Q: What does r2SCAN+rVV10 give for CsNpSnSe3 (space group P21/m)?
A: The DOS-weighted average of E − E_VBM over occupied Sn 5s states is -7.00 eV, the n(Sn 5p) per atom summed over filled states is 2.0, the n(Se 4p) per atom summed over filled states is 4.6 and the DOS-weighted average of E − E_VBM over occupied Se 4p states is -3.07 eV.

Q: What does r²SCAN give for CuNi (space group Pmmn)?
A: The stiffness matrix element C44 is 44.1 GPa, the stiffness matrix element C55 is 70.1 GPa and the stiffness matrix element C66 is 61.8 GPa.

Task: estimate the r²SCAN result for Ag2InS3 (space group Cc).
Answer: volume per atom 23.9 Å^3/atom

Q: What does r2SCAN+U give for MoNaF6 (space group C2/m)?
A: The energy separation between the spin-up and spin-down valence band maxima is 3.01 eV and the opposite-spin CBM relative to the overall CBM is 0.54 eV.

Task: estimate the r2SCAN shifted to the HSE06 gap result for Mg2B24C (space group P-4n2).
Answer: direct-transition absorption onset at α = 1 × 10⁴ cm⁻¹ 3.56 eV, computed absorption threshold measured from the band-gap energy 0.18 eV, direct-transition absorption onset at α = 10 × 10⁴ cm⁻¹ 4.29 eV, linear absorption coefficient (direct transitions, 589 nm) 0.00 per μm and limiting efficiency of a 0.5-micrometre-thick solar cell based on the direct absorption spectrum 1.1 %

Q: What does r²SCAN give for AlCu2La (space group P6_3/mmc)?
A: The energy width ΔE of the hyperbolic window is 0.00 eV and the average interband ε₂ between 800 and 2500 nm is 38.

Task: estimate the HSE result for Na2MnFe2P3O12 (space group C2/c).
Answer: maximum absolute local magnetic moment on Mn (atomic-sphere integration) 4.31 Bohr magnetons and maximum absolute local magnetic moment on Fe (atomic-sphere integration) 3.78 Bohr magnetons

Q: What does r2SCAN+rVV10 give for C6H10Cu2N20 (space group P2_1/c)?
A: The volume per atom is 10.3 Å^3/atom.
Experiment gives it a volume of 10.66 Å³/atom (298 K, diffraction).